formula	space group	case	method	remark	result	expt.
SrYNO	P4/mmm	-	MACE-MPA-0 (machine-learned potential)	-	wavenumber of the lowest-lying optical phonon at the Brillouin zone centre (negative if imaginary) -139.9 cm⁻¹	-
ScAu$_2$Sn	P4/mmm	-	AM05	-	atomic volume 19.0 Å^3/atom	-
TiAsPS$_6$	R3	-	MN15-L	-	hole conductivity effective mass (directional harmonic mean) 1.417 m0	-
AlScIn$_2$N$_4$	Cm	-	GGA-PBEsol	without LO-TO splitting	highest Γ-point phonon frequency 623 cm⁻¹	-
HfNb3Mo2N6	P3m1	-	PET-OMAD-S (machine-learned potential)	without LO-TO splitting	highest Γ-point phonon frequency 650 cm⁻¹	-
Mo$_2$S$_3$Se	Pm	-	rVV10	-	formation energy from the elements -0.87 eV per atom	-
TiMoWAl	P4mm	-	PET-OMat-S (machine-learned potential)	-	formation energy from the elements -0.19 eV per atom	-
ordered Rb0.5K1.5S	P-4m2, no. 115	-	r²SCAN	without LO-TO splitting	highest Γ-point phonon frequency 188 cm⁻¹	-
molybdenum trioxide-II	-	ε$_{biax}$ = +4.5% in the (001) plane, all other strains zero	HISS	-	computed energy gap 4.47 eV	unstrained MoO3 (Pnma): band gap = 2.9 eV
B-vanadium pentoxide	-	+4.5% (010) biaxial strain	GGA-PBEsol	without LO-TO splitting	highest Γ-point phonon frequency 931 cm⁻¹	unstrained V2O5 (layered V2O5 (PDF 41-1426), Pmmn): highest zone-centre phonon = 996 cm⁻¹ (powder, operando Raman spectroscopy)
RbLiZrF$_6$	P312	-	HSE	-	atomic volume 17.6 Å^3/atom	-
CaCd2ZnS4	R3m	-	PET-MAD-S 1.6 (machine-learned potential)	doubtful: the cell is unstable against strain in DFT	elastic modulus C$_{44}$ 0.60 GPa; Hill-averaged Poisson ratio 0.444	-
Ba2ZnTe2F2	P-4m2	+3.38% shear strain between [001] and [100]	r²SCAN	-	strain energy E$_s$ 2.946 meV atom⁻¹; τ 1.041 GPa	-
Hf$_2$InN	P6$_3$/mmc	-	optB88-vdW	-	formation energy from the elements -1.17 eV per atom	-
Pt$_3$Te$_2$	R32	-	GGA-PBEsol	-	resistivity–mean free path product in the basal plane 22.56 10⁻¹⁶ Ω m²; bulk resistivity × MFP, c direction 24.14 10⁻¹⁶ Ω m²; Hill-averaged Poisson ratio 0.361; polycrystalline longitudinal elastic wave velocity v$_l$ 3.597 km s⁻¹; polycrystalline transverse sound velocity 1.676 km s⁻¹; Debye characteristic temperature from elastic data 204.3 K	-
Ni$_5$Al$_3$	Cmmm	+2% (010) biaxial strain	CHGNet 0.3.0 (machine-learned potential)	doubtful: it relaxed to a cell whose proportions differ from the given one's by over 8%	strain energy E$_s$ 5.203 meV atom⁻¹; half-trace of the in-plane stress tensor (compression negative) 3.225 GPa	-
Ta$_2$VC$_2$Si	I4mm	-	HSE	-	formation energy from the elements -0.32 eV per atom	-
In3Al4P4Sb3	R3m	-	LDA	-	formation energy from the elements -0.22 eV per atom	-
GaAs (gallium arsenide)	I4mm	-	HSE	-	computed energy gap 0.00 eV	GaAs (F-43m): band gap = 1.43 eV (bulk)
BaCaO2	P63/mmc	-	MACE-MPA-0+D3(BJ) (machine-learned potential)	-	wavenumber of the lowest-lying optical phonon at the Brillouin zone centre (negative if imaginary) 67.10 cm⁻¹	-
GaAlNAs	P3m1	-	SevenNet-l3i5 (machine-learned potential)	without LO-TO splitting	highest Γ-point phonon frequency 610 cm⁻¹	-
BaCaCdO$_3$	Cmcm	-	HSE	-	computed energy gap 3.44 eV	-
triclinic InLi2RbBr5Cl	P1	at 2 GPa	r²SCAN	-	atomic volume 28.7 Å^3/atom	-
LiAlSiSe4	I-4	-	PET-OMat-S (machine-learned potential)	-	formation energy from the elements -0.80 eV per atom	-